Simulation summary

tetragonal Al4Au3PdY2 [P-4m2, #115], Fe_Pd, 1 out of 4 by DFT-PBEsol => energy of substitution 1.78 eV
monoclinic F10In2TiZr [Cm, #8] by OFR2 (remark: doubtful: it includes the strain energy of another functional's geometry) => formation energy -2.98 eV atom⁻¹
orthorhombic HfO3Sr [Pnma, #62], Y_Sr, 1 out of 8 by DFT-HSE06 (remark: doubtful: it includes the strain energy of another functional's geometry) => energy of substitution 1.63 eV
orthorhombic N4TaW3 [Pmm2, #25], neutral H_i, 32-atom host supercell, chemical potentials taken from the elemental phases by DFT-r2SCAN => energy of formation 1.67 eV
BrLaO, thin film exposing the (101) face, thickness t ≈ 14 Å by HSEsol => ionisation energy 5.02 eV
tetragonal InLa4Te3 [I4/mmm, #139], (100) slab, film thickness 6.4 Å by HSE12 => computed E_g 0.00 eV
Nb4AlGeC2 [P-6m2] by SevenNet-l3i5 (machine-learned potential) => formation energy -0.55 eV atom⁻¹
Ti6CuTe2 [P-62m] by DFT-PBEsol => formation energy -0.41 eV atom⁻¹
monoclinic La2Ni3Si2 [C2/m, #12] by HISS+SOC => DOS within ~0.2 eV of E_F 0.502 states/eV per atom
In7AlP4As4 [Pm], neutral Al-on-P antisite (site 3 of 4), 32-atom cell, from the pure elements by DFT-PBEsol (remark: doubtful) => energy of formation 2.14 eV
Sr2YSbO6 [R-3], (11-20) surface, 5.9 Å film by DFT-r2SCAN => electron affinity χ 2.71 eV
tetragonal CGe2 [I41/amd, #141], neutral Ge_i, supercell of 30 atoms by vdW-DF-cx => DOS within ~0.4 eV of E_F 0.144 states/eV per atom
monoclinic Lu2O7Si2 [P21/c, #14], (010) slab, film thickness 10.6 Å by DFT-HSE06 => computed E_g 5.67 eV [measured: bulk Lu2O7Si2 (C2/m): optical gap 7.15 eV (10 K, exciton peak in synchrotron VUV luminescence excitation)]
monoclinic Ag5Au5Sn2 [C2/m, #12] by BEEF-vdW => DOS within ~0.4 eV of E_F 0.283 states/eV per atom
tetragonal Te4Zr5 [I4/m, #87], Mn_Zr (12-fold site), 1 out of 15 by optPBE-vdW (remark: doubtful: it includes the strain energy of another functional's geometry) => energy of substitution 1.34 eV
monoclinic Hf2PtS3Se3 [Cm, #8], 2D slab, layer count 1 by optB88-vdW => directional harmonic mean hole mass ⟨1/m_h*⟩⁻¹ 0.274 m_0